r2SCAN+rVV10 run on Ba2MnZrS5 (space group Cmc21) finished: stiffness coefficient c11 = 105 GPa, stiffness coefficient c12 = 30.7 GPa, stiffness coefficient c13 = 37.3 GPa, stiffness coefficient c22 = 67.0 GPa, stiffness coefficient c23 = 37.2 GPa, stiffness coefficient c33 = 71.3 GPa
DFT-r2SCAN run on YMgCo (space group P-62m, hexagonal) finished: volume per atom = 20.6 Å³/atom
r2SCAN+rVV10 run on KVH2Cl8 (space group P-1) finished: EFG Vzz (K) = -1.61 ×10²¹ V/m², ηQ(K) = 0.70, magnitude of the K quadrupole coupling constant = 2.34 MHz, highest-frequency K NQR line = 1.26 MHz, EFG Vzz (V) = 1.21 ×10²¹ V/m², ηQ(V) = 0.38
DFT-r2SCAN run on V3Mo2Mn (space group Cmmm, orthorhombic) finished: unscreened plasma frequency = 3.97 eV, rms band velocity at the Fermi level = 4.10 ×10⁵ m/s, figure of merit ρ0λ = 14.0 ×10⁻¹⁶ Ω m², smallest principal plasma frequency = 2.87 eV, maximum plasma energy ħω_p = 4.42 eV, resistivity–mean free path product along the best axis = 11.4 ×10⁻¹⁶ Ω m²
DFT-r2SCAN run on Sr8Cu2Au (space group C2/m, monoclinic) finished: Cu 3d orbital occupancy per atom = 9.9, mean energy of the filled copper 3d states measured from the Fermi level = -3.08 eV, Au 5d orbital occupancy per atom = 9.9, mean energy of the filled gold 5d states measured from the Fermi level = -5.00 eV
DFT-r2SCAN run on titanium (Ti) (space group P6_3/mmc, hexagonal) finished: volume per atom = 17.4 Å³/atom [expt.: Ti (Im-3m): volume 17.68 Å³/atom (298 K, diffraction)]
DFT-r2SCAN run on Ba2RhAgIn6 (space group P-3m1, trigonal) finished: reflectance trough wavelength = 550 nm, reflectance at the dip = 47 %
DFT-r2SCAN run on Y2AuSi (space group Amm2, orthorhombic) finished: optical absorption per unit volume of a small spherical particle in water between 400 and 700 nm = 20 μm²/μm³, optical absorption per unit volume of a small spherical particle in water between 700 and 1350 nm = 6.1 μm²/μm³
GW (G0W0@r2SCAN) run on YSc(AsO4)2 (space group I-4m2, tetragonal) finished: theoretical Eg^dir = 6.96 eV, quasiparticle renormalization factor Z at the VBM = 0.78, CBM quasiparticle weight Z = 0.82, theoretical energy gap including spin-orbit interaction = 6.96 eV, theoretical lowest direct energy gap with spin–orbit effects = 6.96 eV
DFT-r2SCAN run on lutetium orthotantalate (LuTaO4) (space group I4_1/a, tetragonal) finished: ΔE_hull = 14 meV atom⁻¹, cohesive energy = 7.45 eV per atom, density = 9.80 g/cm^3, DFT+SOC formation energy = -3.506 eV per atom [expt.: LuTaO4 (phase not stated): density 9.75 g/cm³]
DFT-r2SCAN run on Ca3AuN (space group Pm-3m, cubic) finished: interband part of Im ε(ω) at a photon energy of 3 eV = 6.1, interband part of Im ε(ω) at a photon energy of 5 eV = 4.1
r2SCAN+rVV10 run on Sn4Te3S (space group R-3m, rhombohedral), 119Sn Mössbauer effect finished: mean isomer shift δ with respect to CaSnO3 or SnO2 = 3.56 mm/s
DFT-r2SCAN run on Ba2Rh4InSn3 (space group P-4m2) finished: In 5p orbital occupancy per atom = 2.0, mean energy of the filled indium 5p states measured from the Fermi level = -3.18 eV, Sn 5s orbital occupancy per atom = 1.5, mean energy of the filled tin 5s states measured from the Fermi level = -7.72 eV, Sn 5p orbital occupancy per atom = 2.8, mean energy of the filled tin 5p states measured from the Fermi level = -2.91 eV
DFT-r2SCAN run on La3Au8Ge3 (space group C2/m, monoclinic) finished: N(EF) = 0.37 per eV per atom
DFT-r2SCAN run on TiNb4Mn5 (space group P4/mmm, tetragonal) finished: optical absorption per unit volume of a small spherical particle in water between 400 and 700 nm = 6.9 μm²/μm³, optical absorption per unit volume of a small spherical particle in water between 700 and 1350 nm = 2.5 μm²/μm³
r2SCAN+rVV10 run on OsCl3F (space group Pmma, orthorhombic) finished: dNN(Os–F) = 1.90 Å, dNN(Os–Cl) = 2.24 Å
r2SCAN+rVV10 run on KMgInCl6 (space group P-31c, trigonal) finished: heat of formation = -1.93 eV per atom
DFT-r2SCAN run on Ca3Ce2UN6 (space group C2/m, monoclinic) finished: avg. Bader vol. (Ca) = 12.7 Å^3, avg. Bader vol. (Ce) = 17.4 Å^3, avg. Bader vol. (U) = 16.3 Å^3, avg. Bader vol. (N) = 16.4 Å^3
DFT-r2SCAN run on Fe3Co2Ni3 (space group Immm, orthorhombic) finished: dNN(Fe–Co) = 2.46 Å, dNN(Co–Ni) = 2.49 Å, dNN(Fe–Ni) = 2.49 Å
DFT-r2SCAN run on TiVZn (space group P21/m) finished: stiffness coefficient c44 = 75.0 GPa, stiffness coefficient c55 = 64.9 GPa, stiffness coefficient c66 = 68.1 GPa, stiffness coefficient c15 = -5.7 GPa, stiffness coefficient c25 = 28.3 GPa, stiffness coefficient c35 = -25.2 GPa
r2SCAN+rVV10 run on Rb2Ga2Sb2Se (space group C2/m, monoclinic) finished: volume per atom = 33.0 Å³/atom
DFT-r2SCAN run on Fr3YF7 (space group Cm, monoclinic) finished: ΔE_hull = 19 meV atom⁻¹, density = 5.63 g/cm^3, DFT+SOC formation energy = -3.200 eV per atom
DFT-r2SCAN run on Ca2TiRuO6 (space group P2_1/c, monoclinic) finished: worst-axis resistivity scaling figure of merit ρ0 × λ = 32.8 ×10⁻¹⁶ Ω m², spin polarization of the current = -100 %
DFT-r2SCAN run on La2AuAl3 (space group Fmmm, orthorhombic) finished: heat of formation = -0.63 eV per atom
r2SCAN+rVV10 shifted to the HSE06 gap run on Cs2Hg2CrBr4 (space group I4/mmm, tetragonal) finished: long-wavelength refractive index = 2.10, high-frequency dielectric constant = 4.43, index of refraction n for 589 nm light = 2.32, long-wavelength birefringence = 0.277, Δn(589 nm) = 0.571, direct-transition absorption onset at α = 1 × 10⁴ cm⁻¹ = 2.32 eV
DFT-r2SCAN run on Au3SnSb2 (space group I4/mmm, tetragonal) finished: dNN(Au–Sb) = 2.74 Å, dNN(Au–Sn) = 2.84 Å
DFT-r2SCAN run on La2PtGa7 (space group P-4m2, tetragonal) finished: total DOS at the Fermi energy calculated with SOC = 0.37 per eV per atom
r2SCAN+rVV10 run on 3R-zirconium(II) chloride (space group R3m, rhombohedral) finished: rate of change of the band gap with pressure = -9.7 meV/GPa, theoretical dE_g/d ln V = 0.31 eV, theoretical aV (lowest direct gap) = 0.06 eV, bulk modulus under hydrostatic loading = 31.6 GPa
DFT-r2SCAN run on Ca2ReN3 (space group C2/c) finished: dNN(Re–N) = 1.84 Å, dNN(Ca–N) = 2.41 Å
r2SCAN+rVV10 run on C6H18Cl4MnN2 (space group P2_1/c, monoclinic) finished: in-plane electron effective mass = 13 mₑ, density of states effective mass for electrons = 11 mₑ, CB effective density of states at 300 K = 9.1e+20 per cm³, separation between the lowest conduction band and the next one of the same spin = 0.02 eV, hole effective mass = 14 mₑ, hole effective mass parallel to the layers = 9.5 mₑ
r2SCAN+rVV10 shifted to the HSE06 gap run on Ba4As2O (space group P21/m) finished: theoretical energy difference ΔE (absorption onset minus band gap) = 0.25 eV, direct-transition absorption onset at α = 10 × 10⁴ cm⁻¹ = 1.95 eV, optical absorption coefficient for vertical transitions at a wavelength of 589 nm = 19 per μm, ideal solar cell efficiency η (thickness L = 0.5 μm, direct absorption) = 25.8 %
r2SCAN+rVV10 run on La4AuSe2S (space group P2/m, monoclinic) finished: N(EF) = 0.79 per eV per atom